Computed values

At the HSE06 hybrid DFT level, Sr2SiP4 in I-42d shows a calculated direct band gap of 1.57 eV.
At the HSE06 hybrid DFT level, TlPO3 in P-421c shows a calculated direct band gap of 4.57 eV.
At the HSE06 hybrid DFT level, SnS8F2 in P1 shows a calculated direct band gap of 3.24 eV.
At the r2SCAN meta-GGA level, Ta3Sb5O16 in P1 shows a calculated direct band gap of 3.10 eV.
At the HSE06 hybrid DFT level, Au2Se in Pn-3m shows a calculated direct band gap of 2.81 eV.
At the HSE06 hybrid DFT level, ordered Rb0.5Li0.5BeF3 in P1 shows a calculated direct band gap of 10.12 eV.
According to HSE06 hybrid DFT, Sr2GaH7 in P42/m has a calculated direct band gap of 3.12 eV.
At the HSE06 hybrid DFT level, Nb2Sb3O8(BO3) in P-1 shows a calculated direct band gap of 3.59 eV.
At the HSE06 hybrid DFT level, tripotassium hexafluoroaluminate in Fm-3m shows a calculated direct band gap of 8.71 eV.
At the HSE06 hybrid DFT level, MgZn2BN3 in P6_3mc shows a calculated direct band gap of 1.85 eV.
According to HSE06 hybrid DFT, silver zinc diphosphate in P4_2/mnm has a calculated direct band gap of 4.04 eV.
According to HSE06 hybrid DFT, ScSn2TaO6 in R3m has a calculated direct band gap of 3.65 eV.
At the r2SCAN meta-GGA level, RbPb2Nb3O10 in Pc shows a calculated direct band gap of 2.60 eV.
At the HSE06 hybrid DFT level, ordered Na0.5Li0.5TaO2 in R3m shows a calculated direct band gap of 2.70 eV.
According to HSE06+D3, Cs2Te in Pnma has a calculated direct band gap of 2.79 eV, a theoretical density of 4.75 g/cc and an energy relative to competing phases of -157 meV/atom.
According to HSE06 hybrid DFT, rhombohedral GeSe in R3m has a calculated direct band gap of 0.64 eV. Experiment gives GeSe (Pnma) a smallest direct gap of 1.15 eV (single crystal, room-temperature absorption).
According to r2SCAN+rVV10, NaAsF6 in Pn-3 has a calculated direct band gap of 6.73 eV.
At the HSE06 hybrid DFT level, Rb2SnF6 in P-3m1 shows a calculated direct band gap of 7.93 eV.
According to r2SCAN meta-GGA, LaMgSnH in P-6m2 has a calculated direct band gap of 0.48 eV.
According to r2SCAN meta-GGA, sodium lutetium tetrafluoride in P2_1/c has a calculated direct band gap of 6.54 eV.
According to r2SCAN+rVV10, SmCuO2 in R-3m (remark: 4f levels left out) has a calculated direct band gap of 2.83 eV.
At the HSE06 hybrid DFT level, Ba2Ge in Pnma shows a calculated direct band gap of 0.32 eV.
According to HSE06 hybrid DFT, LaBi3S6 in P2_1/m has a calculated direct band gap of 1.91 eV and a bandgap calculated with spin–orbit coupling (SOC) of 1.44 eV.
At the HSE06 hybrid DFT level, KScSeS in R-3m shows a calculated direct band gap of 3.28 eV.
According to HSE06 hybrid DFT, VTe4I in P-1 has a calculated direct band gap of 1.06 eV.
At the HSE06 hybrid DFT level, Ac2O2(C4O4) in C2/m shows a calculated direct band gap of 4.42 eV.
According to HSE06 hybrid DFT, RbMoO3F in P2_1 has a calculated direct band gap of 4.57 eV.
At the HSE06+D3 level, HgHSO4 in P2_1/c shows a calculated direct band gap of 4.75 eV, a theoretical density of 4.92 g/cc and an energy relative to competing phases of 0 meV/atom.
According to HSE06 hybrid DFT, Tm2PtO2S2Cl2 in P-3m1 (remark: 4f levels left out) has a calculated direct band gap of 2.44 eV.
According to HSE06 hybrid DFT, disodium carbonate in C2/m has a calculated direct band gap of 6.06 eV.
At the HSE06 hybrid DFT level, MoPoO4(SeO3) in P3m1 shows a calculated direct band gap of 4.04 eV.
At the HSE06 hybrid DFT level, HgAlF4 in P-1 shows a calculated direct band gap of 4.31 eV.